DFT results

Crystal, Symmetry, Case, measured, Theory, Remark, Calculated band gap [eV]
herzenbergite (SnS), -, under 4.5 GPa, "SnS (herzenbergite, Pnma) at ambient pressure: band gap = 1.1 eV (indirect)", HSE06, -, 0.80
Ga₂AlN₃, #156, under 20 GPa, "Ga2AlN3 (alloy, P63mc): band gap = 4.09 eV (film, photoluminescence peak)", B1WC, -, 4.16
4H-SnS2, P63mc, "-3.6% uniaxial strain along [11-20], other dimensions held", "unstrained SnS2 (4-layer polytype, P63mc): band gap = 2.22 eV (optical absorption)", HSEsol, -, 1.79
ScAgCr₂O₈, #119, under 5 GPa, -, M06, -, 2.59
LiHfPtAl, #216, lattice parameters set to LiHfPtIn values, -, evGW@r²SCAN, -, 1.63
CsTlTiF₆, #149, -, -, B3PW91, -, 5.59
ordered In₀.₂₅Ga₀.₇₅As, #25, -0.5% isotropic strain within the (010) plane, "In0.25Ga0.75As (alloy, F-43m): band gap = 1.18 eV (film, strained on GaAs, optical measurement)", PBEsol, doubtful: the gap is so narrow that the bands may be crossed or inverted, 0.09
Li₂CdSiSe₂Te₂, #42, -, -, HSE06, -, 1.80
ordered In₀.₂₅Al₀.₇₅As, #156, -, -, rev-vdW-DF2, -, 0.79
zinc-blende InSb, F-43m, "+2.4% uniaxial strain along [001], other dimensions held", "unstrained InSb (cubic, F-43m): band gap = 0.18 eV (300 K)", AM05, -, 0.00
LaHfNbO₆, #163, +0.5% isotropic strain within the (0001) plane, -, HSE06, -, 5.39
ordered AgGaTe₀.₅Se₁.₅, #5, -, -, HSE06, -, 1.32
wolframite InTaO4, P2/c, -, -, HSE06, -, 5.32
Cd₅HgS₄Se₂, #164, -, -, HSE06, doubtful, 0.21
half-Heusler TaRuSb, -, "uniaxially strained by +3.6% along [001], zero transverse strain", -, r2SCAN, -, 0.79
SrRu₂P₂, #69, -, -, HSE06, -, 0.00